DFT results

We ran vdW-DF3-opt2 on orthorhombic HfPo2Te3 (Cmcm, #63) and found that its mean atomic volume is 34.6 Å3/atom.

We ran r2SCAN+rVV10 on La3BiTe2 (P-3m1) and found that its mean atomic volume is 34.7 Å3/atom.

We ran r2SCAN on TlIn8Pb2 (C2/m) and found that its mean atomic volume is 27.7 Å3/atom.

When rhombohedral HgGeF6 (R-3, #148) is calculated with r2SCAN, the mean atomic volume is 13.4 Å3/atom.

We ran r2SCAN+U on tetragonal KCuO2 (potassium cuprate(III)) (P4/mbm, #127) and found that its mean atomic volume is 13.9 Å3/atom. Experimentally, KCuO2 (Cmcm) has a volume of 17.39 Å³/atom (diffraction).

We ran r2SCAN on orthorhombic CaHf2N3 (Pnma, #62) and found that its mean atomic volume is 12.3 Å3/atom.

When cubic V3RhN (Pm-3m, #221) is calculated with r2SCAN, the mean atomic volume is 11.9 Å3/atom.

We ran r2SCANh on monoclinic LaPSe3 (P21/m, #11) and found that its mean atomic volume is 24.9 Å3/atom.

We ran r2SCAN on monoclinic Rb8YBi7O16 (P2, #3) (treated as non-magnetic) and found that its mean atomic volume is 21.3 Å3/atom.

When trigonal CaBi6S4 (P-3m1, #164) is calculated with r2SCAN, the mean atomic volume is 30.4 Å3/atom.

When orthorhombic MgZnSc3SbS8 (Pmm2, #25) is calculated with HSE06, the mean atomic volume is 21.9 Å3/atom.

When Mg3PbO (Pm-3m) is calculated with r2SCAN+rVV10, the mean atomic volume is 16.5 Å3/atom.

When orthorhombic ZnAl2TiN4 (Pmn21, #31) is calculated with r2SCAN, the mean atomic volume is 11.2 Å3/atom.

We ran r2SCAN on triclinic NaLaSn2(P2S6)2 (P1, #1) (treated as non-magnetic) and found that its mean atomic volume is 23.3 Å3/atom.

When orthorhombic PtBeSi (Pnma, #62) is calculated with r2SCAN, the mean atomic volume is 13.0 Å3/atom.

We ran r2SCAN on AuInGa (R-3m) and found that its mean atomic volume is 21.3 Å3/atom.